Simulation summary

compound, space group, experiment, method, result
fcc copper, -, "volume = 11.49 Å³/atom (180 K, diffraction)", optB86b-vdW, volume per atom 12 Å³/atom
MoGeSi, P4/mmm, -, vdW-DF2, elastic constant C33 283.8 GPa; elastic constant C44 125.6 GPa; Voigt-Reuss-Hill Poisson ratio ν_VRH 0.152; longitudinal wave velocity of the polycrystalline aggregate 6.468 km/s; aggregate shear-wave velocity VS 4.145 km/s; Debye temperature derived from elastic moduli 541.5 K
Hg₃MgSeSTe₂, Pm, -, PBEsol, volume per atom 30 Å³/atom
RhPtAl2, Pmmm, -, PBEsol+DMFT, highest long-lived on-site d-electron moment in the paramagnetic (PM) phase 0.026 μB; highest instantaneous on-site magnetic moment of the d electrons 1.108 μB; mass enhancement m*/m 1.028